Calculations on SrCP₂ (R-3m) with r2SCAN meta-GGA yield a hole mass (harmonic mean over directions) of 0.300 m_e.
Calculations on rock-salt ZnO with PBEsol+U yield a calculated band gap of 1.45 eV. In experiments on ZnO (phase not stated), the band gap is 3.44 eV (direct, extrapolated to 0 K).
Calculations on rhombohedral NbKO₃ (R3m) with GLLB-SC (remark: doubtful) yield an electron effective mass of 0.77 electron masses.
Calculations on antifluorite Rb₂S (Fm-3m) (at a pressure of 4 GPa) with HSE06 hybrid DFT yield a calculated band gap of 3.42 eV.
With r2SCAN meta-GGA, we obtain for MoWC (P3m1) a phonon-limited resistivity at 300 K of 13.9 μΩ cm.
Calculations on zinc-blende GaAs (uniaxial [001] strain of +3%) with GGA-PBEsol (remark: without LO-TO splitting) yield a highest zone-center phonon of 264 cm⁻¹. When unstrained GaAs (F-43m) is measured, the highest zone-centre phonon is 269.1 cm⁻¹ (polycrystal, 295 K, micro-Raman).
Calculations on half-Heusler SnNiTi with GGA-PBEsol yield a lattice constant a of 5.868 Å, a density of 7.404 g/cm³, a mean distance to the nearest neighbour of 2.541 Å and a mean distance from Ti to its 4 nearest neighbours of 2.541 Å. When SnNiTi (F-43m) is measured, a = 5.941 Å (AgAsMg type, powder) and the density is 7.14 g/cm³ (AgAsMg type, powder, X-ray density).
With r2SCAN meta-GGA, we obtain for YTiGa (P4/nmm) (remark: doubtful: the average over energy may be far from the value at the Fermi level itself, and can even change the other way) a density of states within about 0.2 eV of the Fermi level of 0.964 states/eV per atom.
Calculations on Pb₃ScSe₄ (Pm-3m) with LAK (remark: doubtful: it includes the strain energy of another functional's geometry) yield an energy of mixing from ScSe and PbSe in the Fm-3m structure of 163.7 meV/atom.
With PET-OMat-S (machine-learned potential), we obtain for Be₂C (Fm-3m) (under biaxial strain of +3% in the (001) plane) an energy relative to the unstrained cell of 20.71 meV/atom and a mean in-plane stress, positive in tension of 15.06 GPa.
Calculations on HgBeS₂ (R3m) (uniaxial [0001] strain of +2.4%) with GGA-PBEsol yield a lattice constant a of 3.693 Å, a lattice constant c of 19.64 Å, a density of 5.879 g/cm³, a mean distance to the nearest neighbour of 2.204 Å, a shortest distance from Be to its first shell of neighbours of 2.059 Å and a longest distance from Be to its first shell of neighbours of 2.229 Å.
With GW (G0W0 from PBE), we obtain for ordered Cd₀.₅Zn₀.₅S (P-4m2) a calculated band gap of 2.39 eV.